- orthorhombic distrontium cuprate (Sr2CuO3) (space group Immm, No. 71): r2SCANh r2SCANh band gap 2.59 eV, difference between the direct and fundamental band gaps (r2SCANh) 0.10 eV [lab value: optical gap 1.5 eV (roughly, the absorption edge, at an unstated temperature)]
- boron subarsenide (B6As): r²SCAN net spin moment 0.00 μB per atom